Task: estimate the LDA result for In₂O (space group Pn-3m) (at 2 GPa).
Answer: frequency of the lowest Γ-point optical mode (negative values denote imaginary frequencies) -91.46 cm⁻¹

Task: estimate the MACE-MPA-0+D3(BJ) (machine-learned potential) result for cubic LaAlO3 (space group Pm-3m).
Answer: frequency of the lowest Γ-point optical mode (negative values denote imaginary frequencies) 139.3 cm⁻¹

Task: estimate the PET-MAD-S 1.6 (machine-learned potential) result for SnSiGe2 (space group Pmm2) (at 1 GPa).
Answer: frequency of the lowest Γ-point optical mode (negative values denote imaginary frequencies) 74.45 cm⁻¹

Q: What does MACE-MPA-0 (machine-learned potential) give for AsGaN₂ (space group P3m1) (on the lattice of InGaN2)?
A: The frequency of the lowest Γ-point optical mode (negative values denote imaginary frequencies) is -38.65 cm⁻¹.

Q: What does GFN1-xTB (tight binding) give for Ga₂AlP₃ (space group I-4m2) (+1.5% biaxial strain in the (001) plane, other dimensions held)?
A: The frequency of the lowest Γ-point optical mode (negative values denote imaginary frequencies) is 87.78 cm⁻¹.

Task: estimate the PET-OMAD-S (machine-learned potential) result for ordered Si₀.₅Ge₀.₅ (space group Pmma).
Answer: frequency of the lowest Γ-point optical mode (negative values denote imaginary frequencies) 93.85 cm⁻¹

Q: What does PET-OMat-S (machine-learned potential) give for Zn2SSe (space group P63mc) (+3% biaxial strain in the (0001) plane, other dimensions held)?
A: The frequency of the lowest Γ-point optical mode (negative values denote imaginary frequencies) is 46.96 cm⁻¹.

Q: What does LDA give for SiGe7 (space group P-43m) (-1.6% biaxial strain in the (111) plane)?
A: The frequency of the lowest Γ-point optical mode (negative values denote imaginary frequencies) is 74.16 cm⁻¹.

Q: What does PBEsol give for Mg₄As₂Se (space group P-6m2)?
A: The frequency of the lowest Γ-point optical mode (negative values denote imaginary frequencies) is 29.16 cm⁻¹.

Task: estimate the PET-OMat-S (machine-learned potential) result for RbZn₄As₃ (space group P4/mmm).
Answer: frequency of the lowest Γ-point optical mode (negative values denote imaginary frequencies) 41.24 cm⁻¹

Q: What does r2SCAN give for Cs₂LiLaF₆ (space group Fm-3m)?
A: The frequency of the lowest Γ-point optical mode (negative values denote imaginary frequencies) is 73.72 cm⁻¹.

Task: estimate the PET-OMat-S (machine-learned potential) result for H₂PbCo₂As₂O₁₀ (space group C2/m).
Answer: frequency of the lowest Γ-point optical mode (negative values denote imaginary frequencies) 40.77 cm⁻¹

Task: estimate the PET-OMat-S (machine-learned potential) result for CuAu-ordered Ga2AsSb (space group P-4m2).
Answer: frequency of the lowest Γ-point optical mode (negative values denote imaginary frequencies) 64.45 cm⁻¹

Q: What does vdW-DF-cx give for TaSbO₅ (space group Pmma)?
A: The frequency of the lowest Γ-point optical mode (negative values denote imaginary frequencies) is -120.7 cm⁻¹.

When CdCl2 (R-3m) is measured, the refractive index is 1.714 (at 589 nm, least principal value).
Q: What does PBEsol give for CdCl₂ (space group Pnnm)?
A: The frequency of the lowest Γ-point optical mode (negative values denote imaginary frequencies) is 53.23 cm⁻¹, the direction-averaged optical dielectric constant is 3.890 and the n∞ (orientational average) is 1.972.

Q: What does MACE-MPA-0 (machine-learned potential) give for HfZrSi2O8 (space group I-4m2) (-1.5% biaxial strain in the (001) plane)?
A: The frequency of the lowest Γ-point optical mode (negative values denote imaginary frequencies) is 134.2 cm⁻¹.

Task: estimate the PW91 result for lonsdaleite (C) (space group P63/mmc).
Answer: frequency of the lowest Γ-point optical mode (negative values denote imaginary frequencies) 528.1 cm⁻¹

Experimentally, LaScO3 (Pnma) has a refractive index of 2.11 (film, ellipsometry at 400 nm).
Task: estimate the PBEsol result for LaScO₃ (space group P3m1) (at 6 GPa).
Answer: frequency of the lowest Γ-point optical mode (negative values denote imaginary frequencies) 146.2 cm⁻¹, direction-averaged optical dielectric constant 5.161, n∞ (orientational average) 2.272 and birefringence (ne − no) -0.053

Task: estimate the SevenNet-0 (machine-learned potential) result for LaLuAl₂O₆ (space group I-42m).
Answer: frequency of the lowest Γ-point optical mode (negative values denote imaginary frequencies) -138.4 cm⁻¹

Task: estimate the MACE-MPA-0 (machine-learned potential) result for Li₂CuNbO₄ (space group P-6m2).
Answer: frequency of the lowest Γ-point optical mode (negative values denote imaginary frequencies) 49.05 cm⁻¹

Q: What does PET-OMat-S (machine-learned potential) give for CoPtAl2 (space group P4/mmm)?
A: The frequency of the lowest Γ-point optical mode (negative values denote imaginary frequencies) is 120.6 cm⁻¹.

Task: estimate the LDA result for ordered Mg₀.₅Zn₀.₅Se (space group P3m1).
Answer: frequency of the lowest Γ-point optical mode (negative values denote imaginary frequencies) 50.92 cm⁻¹ and direction-averaged optical dielectric constant 6.027

Task: estimate the PBE result for PbCdSe2 (space group P3m1).
Answer: frequency of the lowest Γ-point optical mode (negative values denote imaginary frequencies) 18.72 cm⁻¹

Task: estimate the PBEsol result for HfNbTa₂Mo₄ (space group P4/mmm).
Answer: frequency of the lowest Γ-point optical mode (negative values denote imaginary frequencies) 101.0 cm⁻¹

Task: estimate the PET-OMat-S (machine-learned potential) result for In (space group I41/amd).
Answer: frequency of the lowest Γ-point optical mode (negative values denote imaginary frequencies) -29.95 cm⁻¹

Task: estimate the PBE+D4 result for GaAl (space group R-3m) (remark: doubtful: the k-mesh, or the interpolation on it, may be too coarse).
Answer: frequency of the lowest Γ-point optical mode (negative values denote imaginary frequencies) 98.16 cm⁻¹

Q: What does MACE-MPA-0 (machine-learned potential) give for Pb2CuO3 (space group Immm)?
A: The frequency of the lowest Γ-point optical mode (negative values denote imaginary frequencies) is -125.5 cm⁻¹.

Task: estimate the PBEsol result for Sc₄YN₅ (space group R-3m).
Answer: frequency of the lowest Γ-point optical mode (negative values denote imaginary frequencies) 116.0 cm⁻¹

Task: estimate the PET-OMAD-S+D3(BJ) (machine-learned potential) result for ordered CuIn₀.₅Al₀.₅O₂ (space group P-3m1) (-1% biaxial strain in the (10-10) plane).
Answer: frequency of the lowest Γ-point optical mode (negative values denote imaginary frequencies) 31.02 cm⁻¹

Q: What does PBE give for ordered InGa₀.₅Al₀.₅O₃ (space group P-6m2)?
A: The frequency of the lowest Γ-point optical mode (negative values denote imaginary frequencies) is 85.35 cm⁻¹ and the direction-averaged optical dielectric constant is 4.286.

Task: estimate the SevenNet-0 (machine-learned potential) result for fluorite-type CoSi₂ (space group Fm-3m).
Answer: frequency of the lowest Γ-point optical mode (negative values denote imaginary frequencies) 214.7 cm⁻¹

Task: estimate the PBEsol+U result for CdInAlO₄ (space group R3m).
Answer: frequency of the lowest Γ-point optical mode (negative values denote imaginary frequencies) 68.67 cm⁻¹